[HSE] SnHg2SiP4 (space group I-4), lattice parameters set to Hg2GeSiP4 values: computed direct band gap = 1.671 eV
[DFT-LDA] Ga2ZnS4 (space group P-3m1), pressurized to 2 GPa: computed direct band gap = 0.837 eV
[HSE] Ca4Mg2As2BiSb (space group Cm), +0.5% uniaxial strain along [001]: computed direct band gap = 1.646 eV
[r2SCAN+D3(BJ)] CS14 (space group R-3m), +3% biaxial strain in (0001), no Poisson relaxation: computed direct band gap = 2.757 eV
[HSE06+D3] CSe (space group Pnma), pressurized to 0.5 GPa: computed direct band gap = 3.883 eV, median optical transition energy E_med = 6.305 eV
[r2SCAN+D3(BJ)] HfH2S2 (space group C2/m): computed direct band gap = 2.435 eV
[DD-r2SCANH] AlScAgLiS4 (space group I-4): computed direct band gap = 4.349 eV
[SOGGA] CaS2C2O6F6 (space group R-3): computed direct band gap = 6.793 eV
[HSE] MgLi2SnS4 (space group P-42m): computed direct band gap = 2.987 eV, harmonic mean of the directional hole effective masses = 0.766 mₑ
[HSE] Ga2SSe2 (space group I41md), pressurized to 2 GPa: computed direct band gap = 2.993 eV, median optical transition energy E_med = 6.900 eV
[rVV10] C7H3F2N (space group P21/m): computed direct band gap = 3.319 eV
[HSE] Ga4HgAs4S (space group R3m): computed direct band gap = 1.149 eV
[HSE] γ-MgH2 (space group Pbcn), +0.8% uniaxial strain along [010]: computed direct band gap = 4.948 eV, harmonic mean of the directional hole effective masses = 1.101 mₑ, E_strained − E_unstrained = 0.121 meV atom⁻¹, σ (uniaxial, tension positive) = 0.614 GPa
[GFN1-xTB (tight binding)] PtS (space group P42/m), +0.75% shear strain between [100] and [001]: computed direct band gap = 0.622 eV [measured: unstrained PtS (tetragonal, B17, P42/mmc): optical gap 0.8 eV (polycrystal)]
[DFT-LDA] tetragonal Cu2BaS2, uniaxial strain ε = +0.75% along [110]: computed direct band gap = 0.413 eV [measured: unstrained Cu2BaS2 (α, Pnma): band gap 2.3 eV]
[HSE] t-VLaO4: computed direct band gap = 4.684 eV, Voigt–Reuss–Hill shear modulus = 37.06 GPa, Hill-averaged Young's modulus = 100.3 GPa, single-crystal elastic constant C11 = 193.6 GPa, single-crystal elastic constant C12 = 34.51 GPa, single-crystal elastic constant C13 = 77.00 GPa
[TPSSh] CaBaTe2 (space group P4/mmm), lattice parameters set to BaSrTe2 values: computed direct band gap = 2.323 eV
[HSE] PbCaBa (space group Pnma), pressurized to 2 GPa: computed direct band gap = 0.653 eV
[HSE06+D3(BJ)] SeOCl2 (space group P21/m), pressurized to 1 GPa: computed direct band gap = 4.295 eV, median optical transition energy E_med = 7.412 eV
[DFT-LDA] Sb2S2Se (space group R-3m): computed direct band gap = 0.377 eV [measured: Sb2S2Se (alloy, Pnma): band gap 1.42 eV (film, optical transmission)]
[HSE06+D3] BiAsTe3 (space group R3m): computed direct band gap = 0.658 eV
[HSE] CuAu-ordered Ga2PAs: computed direct band gap = 1.791 eV [measured: GaP0.5As0.5 (alloy, F-43m): smallest direct gap 2.04 eV (polycrystal, 1e+17 carriers per cm³, 300 K, electroreflectance)]
[HSE06@PBE] KSbF6 (space group Fm-3m): computed direct band gap = 7.835 eV
[HSE] C3H9Br2IO (space group C2/c) (remark: doubtful: the k-points may have missed a band edge, or a crossing of bands): computed direct band gap = 3.616 eV